| Crystal | Space group | measured | Functional | Bulk elastic modulus [GPa] |
|---|---|---|---|---|
| Na3LiTeO5 | P-1, triclinic | - | r²SCAN+rVV10 | 67 |
| Ga2GeO5 | Pnnm, orthorhombic | - | r2SCAN | 132 |
| Zr3PtC | Cmcm, orthorhombic | - | r²SCAN+rVV10 | 168 |
| CoCu3Al4 | Im-3m | - | r2SCAN | 153 |
| 1T-MnSe2 | - | MnSe2 (Pa-3): bulk modulus 56.1 GPa (powder, synchrotron X-ray diffraction in a diamond-anvil cell) | r2SCAN | 23 |
| Sr3Pd3In | Cmcm | - | r2SCAN | 49 |
| Sr2CrMoO6 | I4/m, tetragonal | - | r2SCAN | 180 |
| ordered Ga0.5Al0.5Sb | P-4m2, tetragonal | - | r²SCAN+rVV10 | 57 |
| SrCo12O19 | P63/mmc, hexagonal | - | r2SCAN | 228 |
| NaPr3Te4 | Pm-3m, cubic | - | r²SCAN+rVV10 | 55 |
| sulvanite Cu3NbSe4 | - | - | r²SCAN+rVV10 | 42 |
| Zn3Al24O40 | Cm, monoclinic | - | r2SCAN | 202 |
| orthorhombic CaTiO3 | Pnma | bulk modulus 177 GPa (perovskite, adiabatic) | r²SCAN+U | 190 |
| La2Fe2Si2C | C2/m | - | r2SCAN | 80 |
| Fe15Pt40In | P1 | - | r2SCAN | 228 |
| YMn2B6 | Immm, orthorhombic | - | r2SCAN | 207 |
| PdAu7 | Fm-3m, cubic | - | r²SCAN+rVV10 | 171 |
| NiIrSi | Pnma | - | r2SCAN | 250 |
| PdSc7B24O48 | P1 | - | r2SCAN | 43 |
| AlTiN2 | R-3m | - | LDA | 294 |
| FeCo5Ge3 | P63/mcm, hexagonal | - | r2SCAN | 188 |
| CuBSeS | I212121, orthorhombic | - | r2SCAN | 109 |
| MgScAlO4 | R3m, rhombohedral | MgScAlO4 (rhombohedral YbFe2O4-type layered, R-3m): bulk modulus 143 GPa (300 K, high-pressure synchrotron powder XRD) | r2SCAN | 180 |
| K2Ag2SnTe4 | Fmm2, orthorhombic | - | r²SCAN+rVV10 | 26 |
| ordered Zr0.25Ti0.75O2 | Cmmm, orthorhombic | - | r²SCAN+U | 227 |
| VCr2B4 | Immm, orthorhombic | - | r2SCAN | 226 |
| LaIn2Bi | P4/mmm | - | r²SCAN+rVV10 | 55 |
| Cs2AgNbSe4 | Fddd, orthorhombic | - | r²SCAN+rVV10 | 18 |
| CuMg2AlSe4 | I-42m, tetragonal | - | r2SCAN | 58 |
| BaCd2Sb2 | P-3m1, trigonal | - | r²SCAN+rVV10 | 43 |
| wurtzite ZnSe | P63mc, hexagonal | ZnSe (F-43m): bulk modulus 64 GPa | r2SCAN | 65 |
| Cu3Au-type TaIr3 | - | - | r2SCAN | 351 |